Formula & Space group & Case & Theory & Compression modulus [GPa] & experiment \\
\hline
Al$_6$Zn$_2$Ni & P-62m & - & HSE06 & 84 & - \\
Ag$_2$Pt$_3$Ba & P6/mmm & - & MACE-MPA-0 (machine-learned potential) & 102 & - \\
PtCo$_3$Si$_8$ & Pm-3m & - & HISS & 213 & - \\
HgZnCd$_4$Se$_6$ & P1 & - & Stillinger-Weber (force field) & 56 & - \\
MoP & P6$_3$/mmc & - & r2SCAN & 226 & MoP (WC-type hexagonal, P-6m2): bulk modulus 213 GPa (powder, 300 K, high-pressure synchrotron XRD) \\
Ag2ZnSiSe4 & Pmn21 & - & PBEsol & 59 & - \\
Hf$_5$S$_2$Se$_6$Te$_2$ & P3m1 & - & rVV10 & 34 & - \\
V$_2$WTa$_2$C$_5$ & P3m1 & - & PET-OMat-S (machine-learned potential) & 305 & - \\
AlWNb$_6$ & Cmmm & - & PET-MAD-S 1.6 (machine-learned potential) & 143 & - \\
PtGdMgGe$_2$ & I-4m2 & - & r2SCAN & 106 & - \\
CuNiY & P-6m2 & - & PBEsol & 100 & - \\
TiSiC$_2$ & Pmn2$_1$ & - & PET-OMAD-S (machine-learned potential) & 171 & - \\
W$_2$YCsO$_8$ & P-3m1 & - & PET-MAD-S 1.6 (machine-learned potential) & 26 & - \\
GaAl$_4$N$_4$As & Imm2 & - & PET-MAD-S 1.6 (machine-learned potential) & 161 & - \\
KSbTe$_2$ & R3m & - & PET-OMat-S (machine-learned potential) & 25 & - \\
Sc4BiSb3S4 & I4mm & - & PET-OMat-S (machine-learned potential) & 58 & - \\
AgYSeS & P3m1 & periodic 1/1 multilayer & PET-OMAD-S (machine-learned potential) & 62 & - \\
MgZnRh2N2 & P4/mmm & - & r2SCAN & 171 & - \\
CuCdSr$_4$P$_2$As$_2$ & Pm & - & PBEsol & 40 & - \\
AuCaBa$_2$ & P4/mmm & - & PBEsol & 20 & - \\
Al$_2$STe$_2$ & Imm2 & - & PET-OMat-S (machine-learned potential) & 19 & - \\
Al$_5$P$_3$BiSb & R3m & - & SevenNet-0 (machine-learned potential) & 62 & - \\
LiRh$_2$Zr & P4/mmm & - & PET-OMat-S (machine-learned potential) & 138 & - \\
Al$_4$Cu$_3$Rh & P4/mmm & - & MACE-MPA-0 (machine-learned potential) & 136 & - \\